Calculated properties

Sn2Si4CGe5 (space group Cm, #8), at 4 GPa / r²SCAN / lattice constant a 20.24 Å / lattice constant b 3.816 Å / lattice constant c 6.745 Å / density 4.900 g/cm³ / mean distance to the nearest neighbour 2.281 Å / shortest distance from Sn to its first shell of neighbours 2.220 Å
beta-Si3N4 (space group P63/m), +0.5% uniaxial strain along [0001] / PBE / lattice constant a 7.654 Å / lattice constant c 2.940 Å / density 3.124 g/cm³ / mean distance to the nearest neighbour 1.744 Å / shortest distance from Si to its first shell of neighbours 1.742 Å / longest distance from Si to its first shell of neighbours 1.752 Å; vs lab value: unstrained Si3N4 (β (hP14), P63/m): a = 7.608, c = 2.911 Å; unstrained Si3N4 (β, P63/m): density = 3.1 g/cm³ (ceramic, hot-pressed)
WMo2S6 (space group Cm, #8), uniaxial strain ε = -0.75% along [010] / PBE+D3(BJ) / lattice constant a 12.16 Å / lattice constant b 3.131 Å / lattice constant c 9.445 Å / density 6.106 g/cm³ / mean distance to the nearest neighbour 2.398 Å / shortest distance from Mo to its first shell of neighbours 2.395 Å
In6Ga2Te3Se5 (space group Pm), +2% biaxial strain in the (001) plane / r²SCAN+D3(BJ) / lattice constant a 7.194 Å / lattice constant b 4.141 Å / lattice constant c 16.91 Å / density 5.294 g/cm³ / mean distance to the nearest neighbour 2.651 Å / shortest distance from Ga to its first shell of neighbours 2.522 Å
ScGaO3 (space group R32, #155), at 8 GPa / PBEsol / lattice constant a 5.100 Å / lattice constant c 13.70 Å / density 5.250 g/cm³ / mean distance to the nearest neighbour 1.970 Å / mean distance from the Ga site to its 6 nearest neighbours 2.001 Å
Tb2EuPd3 (space group Pnma) / PBE+U / lattice constant a 22.10 Å / lattice constant b 4.458 Å / lattice constant c 5.810 Å
Cs2PNO6 (space group Pm), -1% biaxial strain in the (100) plane / PBEsol / lattice constant a 5.138 Å / lattice constant b 5.943 Å / lattice constant c 7.612 Å / density 3.043 g/cm³ / mean distance to the nearest neighbour 1.701 Å / shortest distance from Cs to its first shell of neighbours 2.991 Å
fcc Ir (space group Fm-3m) / PBEsol / lattice constant a 3.833 Å / density 22.66 g/cm³ / mean distance to the nearest neighbour 2.711 Å; vs lab value: a = 3.839 Å (fcc, synthetic), density = 22.5 g/cm³ (cubic)
ordered Co2Si0.25Ge0.75 (space group Imm2, #44) / PBEsol / lattice constant a 3.923 Å / lattice constant b 9.812 Å / lattice constant c 6.795 Å / density 9.108 g/cm³ / mean distance to the nearest neighbour 2.316 Å / shortest distance from Ge to its first shell of neighbours 2.265 Å
ordered Ta0.75Nb0.25C (space group C2/m, #12) / PBE / lattice constant a 10.51 Å / lattice constant b 3.167 Å / lattice constant c 5.488 Å / density 12.63 g/cm³ / mean distance to the nearest neighbour 2.235 Å / β of the conventional cell 100.0 °
Be3La2P4 (space group P-6m2, #187) / PBE / lattice constant a 7.426 Å / lattice constant c 4.219 Å / density 3.533 g/cm³ / mean distance to the nearest neighbour 2.306 Å / shortest distance from Be to its first shell of neighbours 2.046 Å / longest distance from Be to its first shell of neighbours 2.186 Å
rhombohedral LAO, +2% (11-20) biaxial strain / PBEsol / lattice constant a 5.416 Å / lattice constant c 13.31 Å / density 6.414 g/cm³ / mean distance to the nearest neighbour 2.029 Å / shortest distance from Al to its first shell of neighbours 1.905 Å / longest distance from Al to its first shell of neighbours 1.928 Å; vs lab value: unstrained LaAlO3 (pseudocubic perovskite, R-3c): density = 6.51 g/cm³ (single crystal, 298 K); unstrained LaAlO3 (pseudocubic, R-3c): a = 3.792 Å (298 K, pseudocubic cell)
α-ThSi2-type strontium disilicide, uniaxial strain ε = -2.4% along [001] / r²SCAN / lattice constant a 4.476 Å / lattice constant c 13.49 Å / density 3.534 g/cm³ / mean distance to the nearest neighbour 2.583 Å / shortest distance from Si to its first shell of neighbours 2.296 Å / longest distance from Si to its first shell of neighbours 2.483 Å; vs lab value: SrSi2 (α-ThSi2 type, I41/amd): a = 4.438, c = 13.83 Å (high-pressure high-temperature synthesised form, X-ray diffraction), density = 3.51 g/cm³ (high-pressure high-temperature synthesised form, X-ray diffraction)
CdPbAsCl (space group P3m1, #156), at 1.5 GPa / rev-vdW-DF2 / lattice constant a 3.515 Å / lattice constant c 19.49 Å / density 6.849 g/cm³ / mean distance to the nearest neighbour 2.844 Å / shortest distance from Pb to its first shell of neighbours 2.850 Å / longest distance from Pb to its first shell of neighbours 3.515 Å
Al2NP (space group P3m1, #156) / r²SCAN / lattice constant a 3.463 Å / lattice constant c 5.755 Å / density 2.749 g/cm³ / mean distance to the nearest neighbour 2.022 Å / shortest distance from P to its first shell of neighbours 2.243 Å / longest distance from P to its first shell of neighbours 2.356 Å
ScTiN2 (space group P4/mmm, #123) / r²SCAN / lattice constant a 3.091 Å / lattice constant c 4.357 Å / density 4.819 g/cm³ / mean distance to the nearest neighbour 2.178 Å / shortest distance from Ti to its first shell of neighbours 2.178 Å / longest distance from Ti to its first shell of neighbours 2.186 Å
NiAg (space group R-3m, #166), uniaxial strain ε = +1% along [0001] / PBEsol / lattice constant a 2.683 Å / lattice constant c 13.09 Å / density 10.17 g/cm³ / mean distance to the nearest neighbour 2.675 Å / shortest distance from Ni to its first shell of neighbours 2.675 Å / longest distance from Ni to its first shell of neighbours 2.683 Å
Sr2FeGaF9 (space group P21, #4) / PBE+U / lattice constant a 5.758 Å / lattice constant b 7.575 Å / lattice constant c 8.680 Å / β of the conventional cell 92.70 °
ordered Hf0.25Zr0.75Se2 (space group P-43m, #215), at 2 GPa / PBEsol / lattice constant a 6.479 Å / density 6.619 g/cm³ / mean distance to the nearest neighbour 2.644 Å / shortest distance from Hf to its first shell of neighbours 2.563 Å / longest distance from Hf to its first shell of neighbours 2.563 Å / change in volume -2.106 %
Ni8GeSi3 (space group Pm), -3.6% uniaxial strain along [001] / PBE / lattice constant a 5.223 Å / lattice constant b 3.765 Å / lattice constant c 6.865 Å / density 7.706 g/cm³ / mean distance to the nearest neighbour 2.290 Å / shortest distance from Ni to its first shell of neighbours 2.229 Å
Nb3MoSe8 (space group Pmm2, #25) / rev-vdW-DF2 / lattice constant a 3.417 Å / lattice constant b 12.79 Å / lattice constant c 5.923 Å / density 6.457 g/cm³ / mean distance to the nearest neighbour 2.583 Å / shortest distance from Mo to its first shell of neighbours 2.558 Å
WSnTe4 (space group P3m1, #156) / rev-vdW-DF2 / lattice constant a 3.753 Å / lattice constant c 14.02 Å / density 7.894 g/cm³ / mean distance to the nearest neighbour 2.883 Å / shortest distance from Sn to its first shell of neighbours 2.990 Å / longest distance from Sn to its first shell of neighbours 2.995 Å
Al3PAs2 (space group Cmc21, #36) / r²SCAN / lattice constant a 11.87 Å / lattice constant b 6.855 Å / lattice constant c 6.508 Å / density 3.282 g/cm³ / mean distance to the nearest neighbour 2.401 Å
kotulskite (PdTe) (space group P63/mmc) / PBEsol / lattice constant a 4.159 Å / lattice constant c 5.612 Å / density 9.244 g/cm³ / mean distance to the nearest neighbour 2.781 Å; vs lab value: a = 4.153, c = 5.673 Å (hexagonal NiAs-type, 300 K, powder XRD), density = 9.18 g/cm³ (kotulskite, nickeline type)